DFT results

Crystal & Space group & System & Method & Remark & Result & experiment \\
\hline
Ti2CoCu & I4/mmm & - & r2SCAN & - & net spin moment 0.30 μ_B/atom & - \\
ZnZr & Pm-3m & - & PBEsol & - & V/N 17.9 Å³ per atom & volume = 18.56 Å³/atom (diffraction) \\
Rb2PbBr4 & C2/m & - & rev-vdW-DF2 & doubtful: it includes the strain energy of another functional's geometry & ΔH$_f$ -1.63 eV atom⁻¹ & - \\
β-Al2TiO5 & Cmcm & -2.4% biaxial strain in the (001) plane & HSE06 & - & calculated E$_g$ (direct) 5.091 eV & - \\
Zr$_3$PdNiCuAl$_3$ & No. 174 & - & WC & - & density of states within about 0.2 eV of the Fermi energy 0.618 states/eV per atom & - \\
NaZr$_2$Cl$_6$ & No. 162 & - & SevenNet-0 (machine-learned potential) & - & wavenumber of the lowest-lying optical phonon at the Brillouin zone centre (negative if imaginary) -51.50 1/cm & - \\
MnCoB$_2$ & No. 26 & at 6 GPa & LDA & doubtful & V/N 7.4 Å³ per atom & - \\
KC$_2$N$_2$I & No. 12 & +2% [010] uniaxial strain & mBEEF & - & uniaxial tensile stress (negative in compression) 0.173 GPa & - \\
Ag$_2$HgSnSe$_2$Te$_2$ & No. 5 & - & PBEsol & - & bulk modulus K 46 GPa & - \\
Ti$_3$Ag$_3$Pd$_2$ & No. 166 & - & EAM (force field) & - & elastic constant C$_{44}$ 28.08 GPa; ν$_{VRH}$ 0.374; longitudinal sound velocity v$_l$ (polycrystalline) 4.537 km/s; speed of sound (shear waves, polycrystal) 2.036 km/s; θ$_D$ from the mean sound velocity 266.1 K & - \\
C$_2$Cl$_4$N$_3$P & No. 63 & at 1 GPa & HSE06+D3 & - & distance from N to its farthest first-shell neighbor 1.331 Å; volumetric strain -8.582 % & - \\
SrHOBr & No. 186 & - & r2SCAN & - & V/N 20.2 Å³ per atom & - \\